DFT results

| crystal | space group | case | theory | calculated band gap [eV] | measured |
|---|---|---|---|---|---|
| Ti3AuO | Pm-3m | - | r²SCAN | 0.00 | - |
| WOs intermetallic | Pmma | non-spin-polarized | r²SCAN | 0.00 | WOs (phase not stated): band gap = 0 eV (a metal, no gap) |
| mercury phosphide (HgP2) | P-3m1 | - | r2SCAN+D4 | 0.32 | - |
| CuAuH2S2 | P2/c | - | DD-r2SCANH with spin-orbit coupling | 2.66 | - |
| cesium magnesium chloride (CsMgCl3) | P63/mmc | - | HSE06 | 6.80 | band gap = 8.5 eV |
| tetragonal CsPb2Br5 | I4/mcm | - | DD-r2SCANH with spin-orbit coupling | 4.06 | optical gap = 3.4 eV (tetragonal layered, single crystal, UV-vis absorption) |
| thallium(I) borohydride (TlBH4) | P63mc | - | HSE06 | 4.31 | - |
| Sr2ScAsO6 | Fm-3m | - | evGW0 | 6.53 | - |
| PbSi5O12 | C2/m | - | r²SCAN | 3.26 | - |
| Nb3O2Cl5 | Pnnm | - | HSE06 | 1.76 | - |
| TaI2ClF6 | Cc | - | rev-vdW-DF2 | 1.27 | - |
| ordered Hg0.5Zn0.5Cl2 | P-42c | - | DD-r2SCANH with spin-orbit coupling | 5.21 | - |